We ran r2SCAN on the neutral indium vacancy in ScInS<sub>3</sub> (space group I4<sub>1</sub>/amd) and found that its vacancy-induced Δμ<sub>tot</sub> is 0.00 μ_B. When LaZn<sub>2</sub>Al<sub>2</sub> (space group I4/mmm) is calculated with r2SCAN, the RMS Fermi velocity v<sub>F</sub>,rms is 7.57 10⁵ m/s, the intraband plasma frequency for a-axis polarisation is 5.17 eV, the unscreened plasma frequency along b is 5.17 eV and the plasma frequency ω<sub>p</sub> along c is 3.78 eV. When BiTh<sub>2</sub>N<sub>2</sub> (space group I4/mmm) is calculated with r2SCAN, the mean atomic volume is 23 Å³/atom. When it is measured, the volume is 22.62 Å³/atom (diffraction). We ran r2SCAN on Nb2GeN (space group P63/mmc) and found that its mean atomic volume is 14 Å³/atom.